Computed values

Ge26InTe27 (Fm-3m, #225), spin polarisation off by HSEsol -> volume 26.0 Å^3/atom
Mn6ZnGaN2 (P4/mmm) by r2SCAN -> density ρ 6.54 g/cc, decomposition energy (negative if stable) -12 meV per atom, atomization energy per atom 3.72 eV/atom, DOS at E_F 0.46 per eV per atom
AlMn2Pd4Sn (R-3m, #166) by r2SCAN -> formation energy of the most stable exchange antisite pair 0.04 eV
half-Heusler PdSbY, (210)-oriented surface by r2SCAN -> γ_surf 1.26 J/m^2
NbTe4Tl3 (I-43m, #217) by r2SCAN+rVV10 -> density ρ 7.13 g/cc, decomposition energy (negative if stable) 36 meV per atom, atomization energy per atom 3.36 eV/atom
B5LaO10Zn (P21/c, #14) by r2SCAN -> bulk modulus B 160 GPa
wolframite-type O4ScTa, (010)-oriented surface by band alignment in G0W0 (on r2SCAN's bands) -> IP (G0W0, most stable surface) 8.48 eV, EA (G0W0, most stable surface) 2.11 eV
Ba6La2Fe4O15 (Cc), interstitial O by r2SCAN+U -> interstitial oxygen binding energy 0.12 eV, V(host + one O atom) − V(host) 3.8 Å3, change in total magnetic moment of the cell on adding one O atom 0.00 μB, magnitude of ΔV on incorporation of one O atom 3.84 Å3
Al8Mg8N7O8Sb (P1, #1) by r2SCAN -> net magnetization 0.00 μ_B/atom
AgLa (Pm-3m, #221) by LDA -> volume 25.5 Å^3/atom; vs expt.: volume = 26.58 Å³/atom (diffraction)
monoclinic Li2O3Zr, neutral oxygen monovacancy (V(O)), oxygen-rich environment by r2SCAN -> formation enthalpy 7.13 eV
B8GaNi9 (Cmcm, #63) by revTPSS -> net magnetization 0.00 μ_B/atom